Calculated properties

r²SCAN+U run on Ca3Co2O6 (C2/c, no. 15) finished: pressure coefficient dω/dp of the highest optical phonon = 4.4 cm-1/GPa, mode Grüneisen parameter γ of the highest optical phonon = 0.97, lowest Grüneisen parameter among modes from 50 cm-1 upward = -2.2, bulk modulus = 143 GPa [experiment: Ca3Co2O6 (R-3c): bulk modulus 154 GPa (powder, 295 K, synchrotron XRD in a diamond anvil cell to 32 GPa)]
r²SCAN run on BaPd2S4 (P21/m, no. 11) finished: pressure coefficient dω/dp of the highest optical phonon = 2.8 cm-1/GPa, mode Grüneisen parameter γ of the highest optical phonon = 0.30, lowest Grüneisen parameter among modes from 50 cm-1 upward = 0.1, bulk modulus = 51 GPa
r²SCAN run on Mg3Ti2Al18 (Fd-3m) finished: pressure coefficient dω/dp of the highest optical phonon = 7.5 cm-1/GPa, mode Grüneisen parameter γ of the highest optical phonon = 1.45, lowest Grüneisen parameter among modes from 50 cm-1 upward = 0.4, bulk modulus = 87 GPa
r²SCAN run on CoSb3 (Im-3, no. 204) finished: pressure coefficient dω/dp of the highest optical phonon = 5.6 cm-1/GPa, mode Grüneisen parameter γ of the highest optical phonon = 1.92, lowest Grüneisen parameter among modes from 50 cm-1 upward = 0.3, bulk modulus = 92 GPa [experiment: bulk modulus 81 GPa (skutterudite)]
r²SCAN run on S2Sc4Se (R-3m, no. 166) finished: pressure coefficient dω/dp of the highest optical phonon = 5.5 cm-1/GPa, mode Grüneisen parameter γ of the highest optical phonon = 1.39, lowest Grüneisen parameter among modes from 50 cm-1 upward = 1.2, bulk modulus = 86 GPa
r²SCAN+U run on Fe5O7 (Cm, no. 8) finished: pressure coefficient dω/dp of the highest optical phonon = 4.7 cm-1/GPa, mode Grüneisen parameter γ of the highest optical phonon = 1.34, lowest Grüneisen parameter among modes from 50 cm-1 upward = 0.83, bulk modulus = 191 GPa
r²SCAN run on orthorhombic perovskite NbO3Sr finished: pressure coefficient dω/dp of the highest optical phonon = 6.1 cm-1/GPa, mode Grüneisen parameter γ of the highest optical phonon = 1.50, lowest Grüneisen parameter among modes from 50 cm-1 upward = 0.1, bulk modulus = 178 GPa
r²SCAN run on BeCd4S5 (I-4, no. 82) finished: pressure coefficient dω/dp of the highest optical phonon = 14.7 cm-1/GPa, mode Grüneisen parameter γ of the highest optical phonon = 2.04, lowest Grüneisen parameter among modes from 50 cm-1 upward = -0.8, bulk modulus = 66 GPa
r²SCAN+rVV10 run on alpha-V2O5 (Pmmn) finished: pressure coefficient dω/dp of the highest optical phonon = -10.0 cm-1/GPa, mode Grüneisen parameter γ of the highest optical phonon = -0.46, lowest Grüneisen parameter among modes from 50 cm-1 upward = -1.0, bulk modulus = 48 GPa [experiment: bulk modulus 50 GPa]
r²SCAN run on orthorhombic CoMnSi (Pnma, no. 62) finished: pressure coefficient dω/dp of the highest optical phonon = 3.7 cm-1/GPa, mode Grüneisen parameter γ of the highest optical phonon = 1.37, lowest Grüneisen parameter among modes from 50 cm-1 upward = 0.4, bulk modulus = 162 GPa
r²SCAN run on fresnoite (Ba2O8Si2Ti) finished: pressure coefficient dω/dp of the highest optical phonon = 6.7 cm-1/GPa, mode Grüneisen parameter γ of the highest optical phonon = 0.53, lowest Grüneisen parameter among modes from 50 cm-1 upward = -0.08, bulk modulus = 83 GPa [experiment: bulk modulus 77.6 GPa (fresnoite, 298 K, adiabatic)]
r²SCAN run on InP3O9 (Cc) finished: pressure coefficient dω/dp of the highest optical phonon = 2.9 cm-1/GPa, mode Grüneisen parameter γ of the highest optical phonon = 0.10, lowest Grüneisen parameter among modes from 50 cm-1 upward = -0.7, bulk modulus = 47 GPa
r²SCAN run on B2Cu2S3Se (C2, no. 5) finished: pressure coefficient dω/dp of the highest optical phonon = 6.7 cm-1/GPa, mode Grüneisen parameter γ of the highest optical phonon = 1.20, lowest Grüneisen parameter among modes from 50 cm-1 upward = 0.1, bulk modulus = 116 GPa
r²SCAN run on Sc3Se2S2 (C2/m) finished: pressure coefficient dω/dp of the highest optical phonon = 7.3 cm-1/GPa, mode Grüneisen parameter γ of the highest optical phonon = 1.55, lowest Grüneisen parameter among modes from 50 cm-1 upward = 0.7, bulk modulus = 67 GPa
r²SCAN+rVV10 run on VTe2 (C2/m) finished: pressure coefficient dω/dp of the highest optical phonon = 5.7 cm-1/GPa, mode Grüneisen parameter γ of the highest optical phonon = 0.67, lowest Grüneisen parameter among modes from 50 cm-1 upward = 0.67, bulk modulus = 31 GPa
r²SCAN run on AlSb2Ti5 (I4/mcm, no. 140) finished: pressure coefficient dω/dp of the highest optical phonon = 6.1 cm-1/GPa, mode Grüneisen parameter γ of the highest optical phonon = 1.71, lowest Grüneisen parameter among modes from 50 cm-1 upward = 1.0, bulk modulus = 124 GPa
r²SCAN run on K2NiF4-type Ca2O4Si finished: pressure coefficient dω/dp of the highest optical phonon = 8.8 cm-1/GPa, mode Grüneisen parameter γ of the highest optical phonon = 2.04, lowest Grüneisen parameter among modes from 50 cm-1 upward = 0.44, bulk modulus = 172 GPa [experiment: Ca2O4Si (P21/c): bulk modulus 103 GPa (powder)]
r²SCAN run on GdGeTi (I4/mmm, no. 139) finished: pressure coefficient dω/dp of the highest optical phonon = 3.9 cm-1/GPa, mode Grüneisen parameter γ of the highest optical phonon = 1.36, lowest Grüneisen parameter among modes from 50 cm-1 upward = 0.88, bulk modulus = 88 GPa
r²SCAN+rVV10 run on Ba3S5Si (Pnma, no. 62) finished: pressure coefficient dω/dp of the highest optical phonon = 6.9 cm-1/GPa, mode Grüneisen parameter γ of the highest optical phonon = 0.55, lowest Grüneisen parameter among modes from 50 cm-1 upward = 0.37, bulk modulus = 45 GPa
r²SCAN run on AsNiSe (P213, no. 198) finished: pressure coefficient dω/dp of the highest optical phonon = 3.9 cm-1/GPa, mode Grüneisen parameter γ of the highest optical phonon = 1.71, lowest Grüneisen parameter among modes from 50 cm-1 upward = 0.5, bulk modulus = 109 GPa
r²SCAN+rVV10 run on P6Sn2Sr5 (Pbam, no. 55) finished: pressure coefficient dω/dp of the highest optical phonon = 5.3 cm-1/GPa, mode Grüneisen parameter γ of the highest optical phonon = 0.80, lowest Grüneisen parameter among modes from 50 cm-1 upward = 0.4, bulk modulus = 50 GPa
r²SCAN run on CaGe2Ir2 (I4/mmm, no. 139) finished: pressure coefficient dω/dp of the highest optical phonon = 4.5 cm-1/GPa, mode Grüneisen parameter γ of the highest optical phonon = 2.09, lowest Grüneisen parameter among modes from 50 cm-1 upward = 0.9, bulk modulus = 130 GPa
r²SCAN run on B4RhY (Pbam, no. 55) finished: pressure coefficient dω/dp of the highest optical phonon = 4.7 cm-1/GPa, mode Grüneisen parameter γ of the highest optical phonon = 1.18, lowest Grüneisen parameter among modes from 50 cm-1 upward = 0.81, bulk modulus = 219 GPa
r²SCAN run on hexagonal perovskite Ba5Nb4O15 finished: pressure coefficient dω/dp of the highest optical phonon = 4.1 cm-1/GPa, mode Grüneisen parameter γ of the highest optical phonon = 0.59, lowest Grüneisen parameter among modes from 50 cm-1 upward = 0.22, bulk modulus = 121 GPa
r²SCAN run on CoFe12Ge3 (Pm-3m, no. 221) finished: pressure coefficient dω/dp of the highest optical phonon = 3.6 cm-1/GPa, mode Grüneisen parameter γ of the highest optical phonon = 1.95, lowest Grüneisen parameter among modes from 50 cm-1 upward = 1.35, bulk modulus = 163 GPa
r²SCAN run on BaLa2O5Pd (P4/mbm, no. 127) finished: pressure coefficient dω/dp of the highest optical phonon = 6.1 cm-1/GPa, mode Grüneisen parameter γ of the highest optical phonon = 1.13, lowest Grüneisen parameter among modes from 50 cm-1 upward = 0.43, bulk modulus = 123 GPa
r²SCAN run on Li8NbO6 (P-1) finished: pressure coefficient dω/dp of the highest optical phonon = 6.5 cm-1/GPa, mode Grüneisen parameter γ of the highest optical phonon = 1.00, lowest Grüneisen parameter among modes from 50 cm-1 upward = 0.38, bulk modulus = 105 GPa
r²SCAN+rVV10 run on Ba2Bi2Mn2O (P63/mmc, no. 194) finished: pressure coefficient dω/dp of the highest optical phonon = 5.8 cm-1/GPa, mode Grüneisen parameter γ of the highest optical phonon = 0.41, lowest Grüneisen parameter among modes from 50 cm-1 upward = 0.41, bulk modulus = 44 GPa
r²SCAN run on CdMg2O3 (Cc, no. 9) finished: pressure coefficient dω/dp of the highest optical phonon = 8.1 cm-1/GPa, mode Grüneisen parameter γ of the highest optical phonon = 1.70, lowest Grüneisen parameter among modes from 50 cm-1 upward = -1.3, bulk modulus = 118 GPa
r²SCAN+rVV10 run on In2Sb4SnZn (I-42m, no. 121) finished: pressure coefficient dω/dp of the highest optical phonon = 7.2 cm-1/GPa, mode Grüneisen parameter γ of the highest optical phonon = 1.76, lowest Grüneisen parameter among modes from 50 cm-1 upward = -0.5, bulk modulus = 47 GPa
r²SCAN run on W3Mn3C (Fd-3m) finished: pressure coefficient dω/dp of the highest optical phonon = 4.2 cm-1/GPa, mode Grüneisen parameter γ of the highest optical phonon = 1.22, lowest Grüneisen parameter among modes from 50 cm-1 upward = 0.2, bulk modulus = 207 GPa
r²SCAN run on Ba2Nb2O7 (Cmc21) finished: pressure coefficient dω/dp of the highest optical phonon = 5.7 cm-1/GPa, mode Grüneisen parameter γ of the highest optical phonon = 0.36, bulk modulus = 55 GPa